rev-vdW-DF2 gives a (100) slab of LaPtAlSi2 (I4mm, tetragonal) (6.5 Å thick film) a calculated band gap of 0.0 eV.

r2SCAN+SOC gives the Pb(Mo) defect (next to 6 Mo and 2 Ta) in TaMo8 (I4/mmm, tetragonal) (1 out of 24) a density of states within about 0.4 eV of the Fermi level of 0.566 states/eV per atom.

mBEEF predicts that the neutral Ni(P) defect (10-fold site) in Ni12P5 (P-1, triclinic) (34-atom simulation cell) has a density of states within about 0.4 eV of the Fermi level of 0.618 states/eV per atom.

EV93 predicts that the (10-10) surface of ScNb2B6 (P6/mmm) (18.6 Å film) has a work function of 4.4 eV.

DFT-HSE06 predicts that a (010) slab of InGa4AsSb4 (Cm, monoclinic) (4.3 Å thick film) has a mean distance to the nearest neighbour of 2.557 Å, a distance between the film's outermost nuclei of 3.088 Å and a shortest distance between two atoms of 2.407 Å.

Experiment gives WTe2 (1T' monolayer, Pmn21) a band gap of 0.06 eV (monolayer, film, doped, ARPES). optPBE-vdW gives a sheet of 1T'-WTe2 (P21/m) (2 layers) a calculated band gap of 0.0 eV.

DFT-r2SCAN gives a (110) slab of ThS2 (Fm-3m, cubic) (11.7 Å thick film) a surface energy of 0.7 J/m2.

DFT-HSE06 gives Y2CoIr2Rh (C2/m, monoclinic) a density of states within about 0.4 eV of the Fermi level of 0.598 states/eV per atom, a shear modulus (Hill average) of 69.61 GPa, a Young's modulus (Hill average) of 185.6 GPa, a highest zone-centre vibration of the computed cell of 242.4 cm⁻¹, a Poisson's ratio (Hill average) of 0.333 and a longitudinal speed of sound in a polycrystal of 4.824 km/s.